C6H12FeN8O8 (P-1): calculated and measured properties

### Volume
| source | value | notes |
|---|---|---|
| lab | 10.66 Å³/atom | 123 K, diffraction |
| r2SCAN+rVV10 | 9.37 Å³/atom | calculated |